Computed values

[DFT-PBEsol] CaLu2O4 (Fd-3m): lowest optical phonon at the zone centre (negative if imaginary) = 71.07 cm⁻¹
[hybrid DFT (HSE06)] monoclinic MgCdHg₄S₆ (Cm), -0.8% uniaxial strain along [100]: lattice constant a = 7.142 Å, lattice constant b = 12.52 Å, lattice constant c = 6.799 Å, density = 6.182 g/cm³, mean distance to the nearest neighbour = 2.513 Å, shortest distance from S to its first shell of neighbours = 2.455 Å
[DFT (LDA)] quaternary Heusler MnRhCoSn (F-43m): net magnetic moment = 1.24 μB per atom [lab value: saturation moment per atom 1.208 μB (5 K, SQUID magnetometry)]
[DFT (r2SCAN)] monoclinic NiIr₂Se₄ (C2/m), -1.6% uniaxial strain along [001]: calculated band gap = 0.00 eV